First-principles data

1. Hf2ZrSe5Te [Cm]: vdW-DF-cx theoretical band gap 0.00 eV
2. Ga3BP3Sb [P3m1]: N12 density of states within about 0.2 eV of the Fermi level 0.143 states/eV per atom
3. InGe2SbSe5 [P3m1]: rVV10 lowest optical phonon at the zone centre (negative if imaginary) 29.56 cm⁻¹
4. In2GaAlTe4 [C2]: MN15-L theoretical band gap 0.97 eV
5. Ba3SrNb2O9 [P-3m1], uniaxial [11-20] strain of +3%, laterally clamped: LDA theoretical band gap 2.83 eV
6. Pd2AuInSn [P3m1]: r²SCAN energy of formation -0.41 eV/atom
7. Mg2SnGeO6 [R3]: optPBE-vdW energy of formation -2.31 eV/atom
8. MgHgSn2AsP3 [P1]: MACE-MPA-0 (machine-learned potential) energy of formation -0.14 eV/atom
9. BaAcGaO4 [I4mm]: PBEsol elastic constant C13 106.1 GPa, elastic constant C33 211.9 GPa, elastic constant C44 59.09 GPa, Poisson's ratio (Hill average) 0.303, longitudinal speed of sound in a polycrystal 5.171 km/s, transverse speed of sound in a polycrystal 2.747 km/s
10. SrIrZn2 [R3m], -4.5% equibiaxial strain in (0001): SG4 density of states within about 0.2 eV of the Fermi level 0.406 states/eV per atom, mean Fermi velocity 4.139 10⁵ m/s, energy relative to the unstrained cell 65.27 meV/atom, mean in-plane stress, positive in tension -10.50 GPa
11. Hf2NbGa [P4/mmm]: LDA theoretical band gap 0.00 eV
12. GaAlPAs [R3m], uniaxial strain ε = -1% along [0001]: r²SCAN volume 21.4 Å³/atom
13. AlVO4 [F-43m], -1% equibiaxial strain in (001): LDA theoretical smallest direct gap 3.576 eV
14. Pb2As2STe4 [R3m]: rVV10 (remark: without LO-TO splitting) top optical phonon 210 cm-1
15. Li2Ag2TiS4 [I-42m]: r²SCAN lattice constant a 5.934 Å, lattice constant c 10.77 Å, density 3.554 g/cm³, mean distance to the nearest neighbour 2.391 Å, mean distance from Ag to its 4 nearest neighbours 2.541 Å
16. TiIrRhCd [F-43m]: PET-OMat-S (machine-learned potential) bulk modulus 187 GPa
17. Hg4S3Te [P3m1]: Stillinger-Weber (force field) shear modulus (Hill average) 19.12 GPa, Young's modulus (Hill average) 51.82 GPa, elastic constant C11 83.54 GPa, elastic constant C12 47.70 GPa, elastic constant C13 45.10 GPa, elastic constant C33 94.23 GPa
18. CdHe2TiF6 [Fm-3m]: HSE06 energy of formation -2.52 eV/atom
19. SrAu2MgSn [I-4m2]: PBEsol density of states within about 0.2 eV of the Fermi level 0.558 states/eV per atom, shear modulus (Hill average) 18.53 GPa, Young's modulus (Hill average) 50.92 GPa, elastic constant C11 78.09 GPa, elastic constant C12 57.02 GPa, elastic constant C13 61.09 GPa
20. ZrAuBr6 [P-1]: PBEsol density of states within about 0.2 eV of the Fermi level 0.567 states/eV per atom
21. Ga2AsTe [R-3m]: PET-MAD-S 1.6 (machine-learned potential) bulk modulus 65 GPa
22. CaZr2Ir2 [I4/mmm], -1.5% equibiaxial strain in (001): HSE06 theoretical band gap 0.00 eV
23. KLiS [P4/nmm]: HSE06 energy of formation -1.32 eV/atom
24. BaCO3 [R3m], +0.5% equibiaxial strain in (0001): rev-vdW-DF2 volume 14.6 Å³/atom; vs observed: unstrained BaCO3 (Pnma): volume 15.23 Å³/atom (diffraction)